Computed values

## Al6Sb4AsP (space group C222)
GGA-PBE results
heat of formation: -0.25 eV/atom

## rock-salt NbC (space group Fm-3m)
GGA-PBEsol results
remark: doubtful: it includes the strain energy of another functional's geometry
heat of formation: -0.67 eV/atom
measured: formation enthalpy -141 kJ/mol

## CuPt-ordered In2SbAs (space group R3m, no. 160)
GGA-PBE results
heat of formation: -0.16 eV/atom

## CaAgAs (space group P63/mmc, no. 194)
PBE+D3(BJ) results
remark: doubtful: it includes the strain energy of another functional's geometry
heat of formation: -0.78 eV/atom

## YIn3N4 (space group Cmmm, no. 65)
PW91 results
heat of formation: -0.44 eV/atom

## Zr2O2STe (space group P21, no. 4)
GGA-PBE results
remark: doubtful: it includes the strain energy of another functional's geometry
heat of formation: -2.19 eV/atom

## Pt10In2AsP (space group Pmmm, no. 47)
GGA-PBE results
remark: doubtful: it includes the strain energy of another functional's geometry
heat of formation: -0.33 eV/atom

## GeSi2 (space group P3m1, no. 156)
GGA-PBEsol results
remark: doubtful: it includes the strain energy of another functional's geometry
heat of formation: 0.02 eV/atom

## In4GaAs2Sb3 (space group R3m, no. 160)
PET-OMat-S (machine-learned potential) results
heat of formation: -0.12 eV/atom

## Cu3Al (space group Pmmn, no. 59)
GGA-PBE results
heat of formation: -0.19 eV/atom
measured: Cu3Al (phase not stated): formation enthalpy -16.8 kcal/mol (298 K)

## RuZnB4 (space group Pmm2, no. 25)
GGA-PBEsol results
remark: doubtful: it includes the strain energy of another functional's geometry
heat of formation: 0.17 eV/atom

## Pd3PtGe2Si2 (space group Cm, no. 8)
r²SCAN results
remark: doubtful: it includes the strain energy of another functional's geometry
heat of formation: -0.49 eV/atom